Computed values

WC predicts that AuPt (space group P4/mmm, #123) has a density of electronic states g(E) within roughly 0.2 eV on either side of the Fermi level of 0.803 states/eV per atom and an average electron speed at the Fermi level of 5.019 10⁵ m/s.

GGA-PBE predicts that MoP (space group Fm-3m, #225) has a density of electronic states g(E) within roughly 0.2 eV on either side of the Fermi level of 1.252 states/eV per atom, an average electron speed at the Fermi level of 3.739 10⁵ m/s and a relative energy E_rel vs. the WC-type polymorph of 674.2 meV/atom.

GGA-PBE predicts that PtSi (space group Pm-3m) has a density of electronic states g(E) within roughly 0.2 eV on either side of the Fermi level of 0.354 states/eV per atom and an average electron speed at the Fermi level of 9.189 10⁵ m/s.

optB88-vdW gives IrGe (space group Pnma, #62) a density of electronic states g(E) within roughly 0.2 eV on either side of the Fermi level of 0.574 states/eV per atom.

PBE+rVV10L predicts that Ni (space group Fd-3m, #227) has a density of electronic states g(E) within roughly 0.2 eV on either side of the Fermi level of 2.088 states/eV per atom, a near-EF spin polarization of -66.90 % and a maximum local spin moment of 0.585 μB. When Ni (Fm-3m) is measured, the ordered moment is 0.62 μB (for Ni, neutron scattering).

r2SCAN meta-GGA gives ZrN (space group P63/mmc, #194) a density of electronic states g(E) within roughly 0.2 eV on either side of the Fermi level of 0.264 states/eV per atom.

GGA-PBE predicts that a two-dimensional structure of VMoS2Se2 has a density of electronic states g(E) within roughly 0.2 eV on either side of the Fermi level of 0.582 states/eV per atom.

GGA-PBE predicts that InAgTe2 (space group P-421m, #113) (on the lattice of YAgTe2) (remark: doubtful) has a density of electronic states g(E) within roughly 0.2 eV on either side of the Fermi level of 0.346 states/eV per atom.

DFT-LDA gives TaMnIrAl (space group F-43m) (remark: doubtful) a density of electronic states g(E) within roughly 0.2 eV on either side of the Fermi level of 0.044 states/eV per atom.

MS2 predicts that TaRuCoAl (space group P4mm, #99) has a density of electronic states g(E) within roughly 0.2 eV on either side of the Fermi level of 0.577 states/eV per atom and an average electron speed at the Fermi level of 2.999 10⁵ m/s.

GGA-PBEsol gives epsilon-ZrH2 a density of electronic states g(E) within roughly 0.2 eV on either side of the Fermi level of 0.192 states/eV per atom, an unscreened plasma energy averaged over polarisation directions of 3.744 eV, an in-plane Drude plasma frequency of 3.687 eV, a c-axis Drude plasma frequency of 3.856 eV, a direction-averaged ρλ of 19.67 10⁻¹⁶ Ω m² and an in-plane ρ0 × λ (⊥ c) of 20.30 10⁻¹⁶ Ω m².

rSCAN gives rock-salt TaC a density of electronic states g(E) within roughly 0.2 eV on either side of the Fermi level of 0.302 states/eV per atom and an average electron speed at the Fermi level of 10.00 10⁵ m/s.

PBE+D3(BJ) gives BP (space group Fmm2, #42) a density of electronic states g(E) within roughly 0.2 eV on either side of the Fermi level of 0.030 states/eV per atom and an E − EWZ of 479.3 meV/atom.

TPSS gives AlVC2 (space group P3m1) (+2% biaxial strain in the (0001) plane) a density of electronic states g(E) within roughly 0.2 eV on either side of the Fermi level of 0.238 states/eV per atom.

GGA-PBEsol gives ordered Ta0.5Nb0.5Ru3 (space group P4/mmm, #123) (+1.5% uniaxial strain along [100], other dimensions held) a density of electronic states g(E) within roughly 0.2 eV on either side of the Fermi level of 1.160 states/eV per atom and a stress along the uniaxial loading direction (positive for tension) of 6.199 GPa.

r2SCAN meta-GGA gives ordered PtSi0.25Ge0.75 (space group I4mm, #107) (on the lattice of Ni4SiGe3) a density of electronic states g(E) within roughly 0.2 eV on either side of the Fermi level of 0.111 states/eV per atom.

PBE+D3(BJ) gives TiPd4AlI2 (space group Imm2) a density of electronic states g(E) within roughly 0.2 eV on either side of the Fermi level of 0.734 states/eV per atom.

r2SCAN meta-GGA predicts that CuAu-I-type PtMn (+1% biaxial strain in the (110) plane, other dimensions held) (remark: not the ground state) has a density of electronic states g(E) within roughly 0.2 eV on either side of the Fermi level of 0.263 states/eV per atom, an average electron speed at the Fermi level of 9.308 10⁵ m/s, a near-EF spin polarization of -9.37 % and a maximum local spin moment of 4.041 μB. As measured, unstrained PtMn (tetragonal, P4/mmm) has an ordered moment of 4.3 μB (for Mn, 290 K).

GGA-PBEsol gives FePtCo6 (space group P4/mmm, #123) (+3.6% shear strain between [001] and [100]) a density of electronic states g(E) within roughly 0.2 eV on either side of the Fermi level of 1.182 states/eV per atom, a near-EF spin polarization of -60.18 %, a maximum local spin moment of 2.539 μB, an E_strain of 6.672 meV/atom and a stress in shear of 5.313 GPa.

AM05 gives AuCuV2Se4 (space group P-6m2, #187) (on the lattice of AuCuV2S4) a density of electronic states g(E) within roughly 0.2 eV on either side of the Fermi level of 0.378 states/eV per atom.

LDA (VWN) predicts that ZrVC2 (space group R-3m, #166) (-3.6% uniaxial strain along [11-20], other dimensions held) has a density of electronic states g(E) within roughly 0.2 eV on either side of the Fermi level of 0.431 states/eV per atom and an average electron speed at the Fermi level of 4.062 10⁵ m/s.

RPBE predicts that Na3SbAs2Cl2 (space group Fmm2, #42) (at 3 GPa) (remark: doubtful) has a density of electronic states g(E) within roughly 0.2 eV on either side of the Fermi level of 0.346 states/eV per atom.

GGA-PBE predicts that a two-dimensional structure of Zn2FeO6 has a density of electronic states g(E) within roughly 0.2 eV on either side of the Fermi level of 0.535 states/eV per atom and a maximum local spin moment of 2.293 μB.

GGA-PBE gives Al3Fe (space group Pm-3m, #221) (-3.6% biaxial strain in the (110) plane, other dimensions held) (remark: doubtful) a density of electronic states g(E) within roughly 0.2 eV on either side of the Fermi level of 0.683 states/eV per atom, an average electron speed at the Fermi level of 3.825 10⁵ m/s, an E_strain of 37.59 meV/atom and an average of the two in-plane principal stresses (tension taken as positive) of -13.38 GPa.

PW91 predicts that WMoSi4 (space group C2/m) has a density of electronic states g(E) within roughly 0.2 eV on either side of the Fermi level of 0.084 states/eV per atom.

WC predicts that Co2RuSi (space group Fm-3m, #225) has a density of electronic states g(E) within roughly 0.2 eV on either side of the Fermi level of 1.344 states/eV per atom, an average electron speed at the Fermi level of 2.174 10⁵ m/s, a near-EF spin polarization of -55.71 % and a maximum local spin moment of 1.323 μB.

DFT-LDA gives AlB2-type YB2 (space group P6/mmm, #191) (-3% uniaxial strain along [11-20], other dimensions held) a density of electronic states g(E) within roughly 0.2 eV on either side of the Fermi level of 0.355 states/eV per atom and an average electron speed at the Fermi level of 5.759 10⁵ m/s.

GGA-PBE predicts that Ta2S5 (space group Cmmm, #65) has a density of electronic states g(E) within roughly 0.2 eV on either side of the Fermi level of 0.551 states/eV per atom, a GH of 31.82 GPa and a Young's modulus (Voigt–Reuss–Hill average) of 83.91 GPa.

GGA-PBEsol predicts that Ta2AuPd (space group Pmmm) has a density of electronic states g(E) within roughly 0.2 eV on either side of the Fermi level of 0.619 states/eV per atom and an average electron speed at the Fermi level of 5.499 10⁵ m/s.

r2SCAN+rVV10 predicts that hexagonal close-packed Li (+1% uniaxial strain along [11-20]) has a density of electronic states g(E) within roughly 0.2 eV on either side of the Fermi level of 0.456 states/eV per atom, an average electron speed at the Fermi level of 8.430 10⁵ m/s, an E_strain of 0.063 meV/atom and a stress along the uniaxial loading direction (positive for tension) of 0.049 GPa.

GGA-PBE predicts that TiPbCSn (space group Pmm2, #25) has a density of electronic states g(E) within roughly 0.2 eV on either side of the Fermi level of 0.584 states/eV per atom, a near-EF spin polarization of -14.90 % and a maximum local spin moment of 0.886 μB.

r2SCAN meta-GGA gives B31 NiSi a density of electronic states g(E) within roughly 0.2 eV on either side of the Fermi level of 0.251 states/eV per atom.